| Compound | Space group | System | Theory | Remark | Calculated band gap [eV] | lab value |
|---|---|---|---|---|---|---|
| t-ZrO₂ | - | - | PBE+D2 | - | 4.05 | band gap = 5.8 eV (tetragonal) |
| Al₅AsSbP₃ | Pm | - | PBEsol | - | 0.57 | - |
| SiC | Cm | (010) surface plane, 4.3 Å film | PBEsol | doubtful: the gap is so narrow that the bands may be crossed or inverted | 0.04 | bulk SiC (3C): band gap = 2.3 eV (indirect; same value listed for 0 K and room temperature) |
| AlGa₂InP₄ | Aem2 | - | HSE06@PBE | - | 2.34 | - |
| ordered Ga₀.₅Al₀.₅As | P3m1 | (112̄0) surface plane, 6.1 Å film | HSE06@PBE | - | 1.55 | - |
| ordered AlP₀.₆As₀.₄ | Imm2 | (100) surface plane, 3.9 Å film | HSE06@PBE | - | 2.86 | - |
| Sc₂BiTiO₆ | R3 | - | HSE06 | - | 0.96 | - |
| Ni₄WHf | C2/m | (100) surface plane, 11.7 Å film | PBEsol | - | 0.00 | - |
| wurtzite GaN | - | - | mBJ | - | 3.12 | band gap = 3.5 eV (bulk) |
| B1 ScN | - | (001) surface plane, 6.8 Å film | WC | doubtful: the gap is so narrow that the bands may be crossed or inverted | 0.08 | bulk ScN (Fm-3m): band gap = 0.9 eV |
| Fe₂PBr | P4mm | sheet, 4 layers | LDA | - | 0.00 | - |
| ordered Sn₀.₇₅Ge₀.₂₅O₂ | I4̄2m | - | HSE06@PBE | - | 2.63 | - |
| NbCuO₃ | C2/m | (100) surface plane, 7.6 Å film | HSE06 | - | 2.70 | bulk NbCuO3 (phase not stated): band gap = 2.0 eV (approximate) |
| Sc2O3 | - | (0001) film, about 7 Å thick, with Se for the outermost O | rSCAN | - | 0.00 | - |
| wurtzite AlN | P63mc | (10-10) surface, 10.8 Å film | PBEsol | - | 2.67 | bulk AlN (P63mc): band gap = 6.23 eV (300 K) |
| Bi2Sb2SeTe5 | P2/m | sheet, 2 layers | HSE06 | - | 0.66 | - |
| Mg2ZnCd3O6 | Cm | - | PBEsol | - | 0.36 | - |
| AlSc₂N₃ | P3̄m1 | (101̄0) surface plane, 10.8 Å film | LDA | - | 0.89 | - |
| BiSb₃S₂Te₄ | Cm | (010) surface plane, 6.3 Å film | HSE03 | doubtful: the cells may differ in a second way, such as a distortion that only some of them made, so their differences needn't come from the stated change | 0.18 | - |
| MnCs₂F₆ | Fm3̄m | - | PBE | - | 2.84 | - |
| HfCaO₂F₂ | R3m | - | HSE06@PBE | - | 7.53 | - |
| rhombohedral Bi₂Se₃ | R3̄m | sheet, 1 layer | HSE06@PBE | - | 1.46 | Bi2Se3 (tetradymite-type layered, R-3m): optical gap = 0.52 eV (few layers, film, 6 layers, optical absorption) |
| SiGeN₂O | P2₁ | (100) surface plane, 9.5 Å film | HSE06@PBE | - | 4.58 | - |
| SnIn₃ | Cm | (010) surface plane, 8.3 Å film | PBE | - | 0.00 | bulk SnIn3 (I4/mmm): band gap = 0 eV (a metal, no gap) |